Ca2PtGe3 (P6/mmm): theory against experiment

Lattice constant c: expt.: 4.23 Å | calculated: r²SCAN 4.225 Å